Calculated properties

SevenNet-l3i5 (machine-learned potential) gives dicobalt carbide (Co2C) in No. 58 (uniaxial strain ∥ [001]: +0.8%) a cell volume per atom of 9 Å3/atom. Experimentally, unstrained Co2C (Pnnm) has a volume of 9.38 Å³/atom (diffraction). MGGAC gives germyl chloride (GeH3Cl) in No. 36 a calculated minimum direct energy gap of 6.077 eV. OFR2 gives Ti2NbVSi4 in No. 47 ((010) plane strained biaxially by -4.5%, remaining dimensions unchanged) an electronic density of states near the Fermi level (within about 0.2 eV) of 0.444 states/eV per atom, an E_strained − E_unstrained of 91.38 meV per atom and an average in-plane normal stress (+ tensile, − compressive) of -25.53 GPa. HSE06+D3 predicts that C18H12F4 in No. 2 (uniaxial strain ∥ [010]: -1%) has a unit-cell parameter a of 6.728 Å, a b-axis lattice constant of 7.219 Å, a cell parameter along the c axis of 7.622 Å, a volumetric mass density of 1.466 g/cm3, a mean nearest-neighbour (NN) spacing of 1.165 Å and a d_min(C–first shell) of 1.079 Å. Experimentally, C18H12F4 (P-1) has a = 6.752, b = 7.414, c = 7.515 Å (single crystal, 183 K, single-crystal X-ray diffraction, on the paper's own axes). r2SCAN meta-GGA predicts that Pd3In in No. 221 ((110) plane strained biaxially by +2.4%) has an electronic density of states near the Fermi level (within about 0.2 eV) of 0.753 states/eV per atom, a ⟨v_F⟩ of 3.737 10⁵ m/s, an E_strained − E_unstrained of 12.29 meV per atom and an average in-plane normal stress (+ tensile, − compressive) of 5.103 GPa. HISS+SOC gives W5AlN6 in No. 156 an electronic density of states near the Fermi level (within about 0.4 eV) of 0.402 states/eV per atom. PET-OMat-S (machine-learned potential) gives Hf2NbGe2 in No. 127 an isotropic shear modulus μ (Hill approximation) of 89.95 GPa, a polycrystalline Young's modulus (Hill) of 225.3 GPa, a C11 of 276.1 GPa, a C12 of 112.7 GPa, a C13 of 93.24 GPa and a C33 of 225.8 GPa. GGA-PBEsol predicts that Ga2CS in No. 122 (using the Al2CS cell parameters) has an electron effective mass of 0.34 mₑ.